{"formula": "Mg2TlAlCl8", "sg": "Cmmm", "case": "at 2 GPa", "xc": "DFT (PBEsol)", "remark": "doubtful", "harmonic average of the effective mass of holes over crystal directions [m0]": 0.578}
{"formula": "orthorhombic lithium manganese(III) oxide", "case": "(010) biaxial strain, ε∥ = +1.5%, ε⊥ = 0", "xc": "DFT (PBEsol)", "largest atomic spin magnetic moment [Bohr magnetons]": 3.404, "ΔE vs. the undeformed cell [meV per atom]": 3.776, "half-trace of the in-plane stress tensor (compression negative) [GPa]": 4.904, "measured": "unstrained LiMnO2 (Pmmn): ordered moment 3.69 μB (for Mn, 11 K, neutron powder diffraction)"}
{"formula": "AlGaAg2O4", "sg": "P-3m1, #164", "xc": "DFT (PBEsol)", "crystallographic density Dx [g/cm³]": 6.831, "mean nearest-neighbor separation [Å]": 1.990, "lattice constant a [Å]": 2.934, "cell parameter along the c axis [Å]": 12.27, "mean distance between the silver site and the 2 closest atoms [Å]": 2.083}
{"formula": "chalcopyrite magnesium silicon nitride", "xc": "DFT-LDA", "V/N [Å³/atom]": 10.4}
{"formula": "GeSi2O6", "sg": "C222, #21", "case": "biaxial ε∥ = -0.5%, (001) plane", "xc": "DFT (PBEsol)", "lattice constant a [Å]": 5.117, "unit-cell parameter b [Å]": 9.003, "cell parameter along the c axis [Å]": 5.704, "crystallographic density Dx [g/cm³]": 2.841, "mean nearest-neighbor separation [Å]": 1.629, "min. Si–1NN distance [Å]": 1.613}
{"formula": "CsCl-type LiAu", "sg": "Pm-3m", "xc": "LAK", "N(E) within ~0.2 eV of EF [states/eV per atom]": 0.201}
{"formula": "MoWN2", "sg": "P63/mmc, #194", "case": "+3% strain along [1-100], no Poisson relaxation", "xc": "DFT (PBE)", "N(E) within ~0.2 eV of EF [states/eV per atom]": 0.373}
{"formula": "MnCaCO5", "sg": "Cm, #8", "xc": "PBE+U", "E_form [eV/atom]": -2.20}
{"formula": "Cs2NaInCl6", "sg": "Fm-3m", "xc": "PET-OMat-S+D3(BJ) (machine-learned potential)", "V/N [Å³/atom]": 29.6}
{"formula": "In3As2Sb", "sg": "P1, #1", "case": "(010) biaxial strain, ε∥ = +2.25%, ε⊥ = 0", "xc": "PET-OMat-S+D3(BJ) (machine-learned potential)", "ΔE vs. the undeformed cell [meV per atom]": 10.51, "half-trace of the in-plane stress tensor (compression negative) [GPa]": 2.309}
{"formula": "Bi2S2Te", "sg": "I4/mmm, #139", "case": "at 2 GPa", "xc": "PBE+D3(BJ)", "V/N [Å³/atom]": 25.9}
{"formula": "In2ScN3", "sg": "Cmc21", "xc": "DFT (PBE)", "V/N [Å³/atom]": 15.6}